Computed values

At the AM05 level, a neutral Ni-on-Sn antisite (site 3 of 3) in Sr2PdNi3Sn4 in P-4m2 (30-atom cell) shows a density of states within about 0.4 eV of the Fermi level of 0.669 states/eV per atom.
According to GGA-PBEsol, a Zr_V center in α-zinc orthovanadate (1 in 4) has a calculated widest gap near the Fermi level of 2.700 eV and a calculated gap between filled and empty levels of 0.000 eV. In experiments on undoped Zn3V2O8 (Cmce), the band gap is 2.96 eV (powder, UV-vis absorption edge with integrating sphere).
At the r²SCAN level, the (11-20) surface of ordered Mg₀.₅Cd₀.₅Te in R3m (6.9 Å film) shows a calculated smallest direct gap of 2.397 eV.
According to GGA-PBEsol, the (110) surface of Nb₅Cr₄Fe in P4/mmm (6.5 Å film) has a surface energy of 2.84 J/m2.
According to HSE, a Ni_Ge center in orthorhombic copper germanate (1 in 6) (remark: not the ground state; doubtful) has a calculated widest gap near the Fermi level of 1.687 eV, a calculated gap between filled and empty levels of 0.470 eV, a net spin moment of the cell of 2 μB and a largest spin moment on one atom of 1.989 μB. Experiment gives undoped CuGeO3 (Pmma) an optical gap of 3.5 eV (roughly, at an unstated temperature, from the absorption edge).
At the GGA-PBEsol level, CdPb₂Sn₃Te₅S in P1 shows a lattice constant a of 4.351 Å, a lattice constant b of 8.714 Å, a lattice constant c of 9.915 Å, a density of 7.192 g/cm³, a mean distance to the nearest neighbour of 2.959 Å and a mean distance from S to its 6 nearest neighbours of 2.939 Å.
At the HSE level, the (110) surface of W₃GeSi₅ in I4mm (4.6 Å film) (remark: doubtful: it includes the strain energy of another functional's geometry) shows a surface energy of 2.44 J/m2.
According to r²SCAN+D3(BJ)-ATM, a F_O center (site 2 of 6) in LaTiNbO₆ in C2 (1 in 24) has a calculated widest gap near the Fermi level of 3.180 eV and a calculated gap between filled and empty levels of 0.707 eV.
According to GGA-PBEsol, ordered Sn₀.₁₈₇₅Si₀.₃₁₂₅Ge₀.₅ in Pm has a density of states within about 0.4 eV of the Fermi level of 0.084 states/eV per atom.
At the r²SCAN+rVV10 level, a Pb_As center (site 1 of 3) in SbAs₃Te₆ in P2₁/m (1 in 12) (remark: doubtful: it includes the strain energy of another functional's geometry) shows a substitution energy of -0.26 eV.
According to LDA, Ti₆CuGa₂ in P-62m (remark: doubtful: it includes the strain energy of another functional's geometry) has an energy of formation of -0.27 eV/atom.
According to HSE, LaSeO₃F in P2₁/m has an energy of formation of -2.47 eV/atom.
According to vdW-DF3-opt1, the (11-20) surface of In₃Se in R-3m (5.9 Å film) has a work function of 4.13 eV.
At the r²SCAN level, the (001) surface of Sc₂As in P4/nmm (7.4 Å film) shows a surface energy of 1.14 J/m2.
At the r²SCAN level, a Hᵢ⁰ center in Cu₈Sb in I4/mmm (27-atom cell) shows a largest shift of a host atom of 0.058 Å.
According to HSEsol, the (100) surface of Pd2Au8Al in C2/m (20.7 Å film) has a calculated band gap of 0.00 eV.